[vdW-DF3-opt2] Li₆GeSbSe₂ [I4/mmm, No. 139]: calculated band gap = 0.0 eV
[DFT-r2SCAN] CaLa₂Si₂S₂ [R3̄m, No. 166]: density = 4.45 g/cm³, energy above competing phases = -8 meV/atom, cohesive energy = 5.32 eV/atom, states at Fermi level = 0.23 per eV per atom
[r2SCAN, for the best-conducting or the mean polarisation] Be5Si3 [Cmcm], wavelength: 633, thickness: 10 (remark: above a zero of ε1 at 0.78 eV that is too damped to count): energy of the lowest plasmon for the best-conducting or the mean polarisation = 17.93 eV
[Boltzmann equation in r2SCAN] full-Heusler Fe₂TiSi, temperature: 300: mean lattice thermal conductivity at 300 K by the Boltzmann equation in r2SCAN = 78.60 W/(m K), lattice thermal conductivity in its worst direction at 300 K by the Boltzmann equation in r2SCAN = 78.60 W/(m K), ratio of the best direction's lattice thermal conductivity to the worst's at 300 K by the Boltzmann equation in r2SCAN = 1.00, mean width of the phonons, as a share of their frequency, at 300 K by the Boltzmann equation in r2SCAN = 0.10 %, share of the lattice thermal conductivity that is tunnelling between modes at 300 K by the Boltzmann equation in r2SCAN = 0.00 %
[r2SCANh] HBO₂ [P1, No. 1]: volume = 7 Å³ per atom; vs experiment: HBO2 (P21/c): volume = 8.79 Å³/atom (183 K, diffraction)
[DFT-r2SCAN] Mg₄B₆O₁₃ [I4̄3m, No. 217]: mean linear thermal expansion at 300 K in the full quasi-harmonic approximation by r2SCAN = 3.1 10⁻⁶/K, share of the positive part of the expansion at 300 K that modes with a negative Grüneisen parameter cancel, by r2SCAN = 12 %, thermoelastic relaxation strength at 300 K by r2SCAN = 1.87 parts per thousand
[DFT-PBEsol] Hf₂Ir₅AlB₂ [P4/mbm, No. 127]: density = 16.92 g/cm³, energy above competing phases = 56 meV/atom, states at Fermi level = 0.35 per eV per atom
[DFT-r2SCAN] Pd5Cu2In2 [P4/mmm], spin-orbit: if heavy: resistivity at 300 K of a square wire 8 nm wide in r2SCAN, with any correction for spin-orbit coupling = 15.3 μΩ cm
[DFT-HSE06] Y7ScO12 [R-3]: calculated band gap = 5.9 eV
[DFT (LDA)] YCu₂Ga [Fm3̄m, No. 225]: density = 7.70 g/cm³, energy above competing phases = 96 meV/atom, states at Fermi level = 0.32 per eV per atom
[DFT-r2SCAN] LiHg2Cd4Ga [I4/mcm], (112) surface: surface energy = 0.4 J/m²
[HSEsol] ordered Hf₀.₃Ti₀.₇O₂ [P2/c, No. 13]: formation energy = -3.4 eV per atom
[r2SCAN+rVV10] TlV₃O₉ [C2/m, No. 12]: bulk modulus = 96 GPa
[r2SCAN+rVV10] InNbCl₃ [R3̄, No. 148]: density = 4.12 g/cm³, energy above competing phases = 51 meV/atom, cohesive energy = 3.97 eV/atom
[DFT-r2SCAN] LaCu2O4 [C2/m]: density = 5.88 g/cm³, energy above competing phases = 43 meV/atom, cohesive energy = 5.11 eV/atom
[DFT-r2SCAN] Mo₃O₇F₂ [Amm2, No. 38], metal: Al, role: anode: mean voltage with Al down to 0.05 V = 0.60 V, capacity for Al down to 0.05 V = 2632 mAh/g, change of volume with Al down to 0.05 V = 82 %
[r2SCAN, from the optical spectrum] Ba₅Bi₆O₁₈ [C2/c, No. 15]: plasma energy of the free electrons = 3.17 eV
[r2SCAN+rVV10] BiZnAlSe4 [P4/nnc]: density = 5.90 g/cm³, energy above competing phases = 96 meV/atom, cohesive energy = 3.35 eV/atom
[r2SCAN+rVV10] Mg₃H₄O(011̄2) slab [P3̄m1, No. 164]: surface energy = 0.8 J/m²
[DFT-r2SCAN] La3Ag [P4/mmm] (remark: the magnetic order is undecided): largest atomic moment = 0.19 μB, magnetisation = 0.08 T, size of the spin polarisation at Fermi level = 13 %, lead of parallel spins over the best other order = 2 meV per magnetic atom
[r2SCAN+rVV10] Nd₂CdTe₄ [Fd3̄m, No. 227]: density = 5.79 g/cm³, energy above competing phases = 77 meV/atom
[DFT-r2SCAN] MnFeSi₂ [P2₁, No. 4]: shear modulus = 109 GPa, Young's modulus = 276 GPa
[DFT-HSE06] MnO₂ [Pbcn, No. 60]: formation energy = -1.6 eV per atom; vs experiment: MnO2 (pyrolusite, P42/mnm): formation enthalpy = -520.9 kJ/mol (298 K)
[r2SCAN with the gap of HSE06, with independent particles] Ba₄MgSnNb₂O₁₂ [R3̄m, No. 166]: film's extinction coefficient k at 193 nm = 1.17, film's refractive index n at 193 nm = 2.44